First-principles data

DFT-PBEsol gives ZnAlBiTe (R3m) a lowest optical phonon at the zone centre (negative if imaginary) of 35.43 cm⁻¹, a mean lattice thermal conductivity at 300 K of 12.33 W/(m K), a lattice thermal conductivity across the c axis at 300 K of 12.13 W/(m K), a lattice thermal conductivity along the c axis at 300 K of 12.74 W/(m K) and a mean lattice thermal conductivity at 300 K with a single isotope of each element of 12.51 W/(m K).
QSGW predicts that rutile GeO$_{2}$ has a calculated band gap of 5.45 eV. In the lab, it shows a band gap of 4.68 eV (rutile, 10 K, optical absorption).
PET-OMat-S (machine-learned potential) predicts that CuRbTe (P$\bar{6}$m2, No. 187) has a formation energy of -0.57 eV/atom.
DFT-PBEsol gives Cu2Ga2SeS3 (C2) a formation energy of -0.58 eV/atom.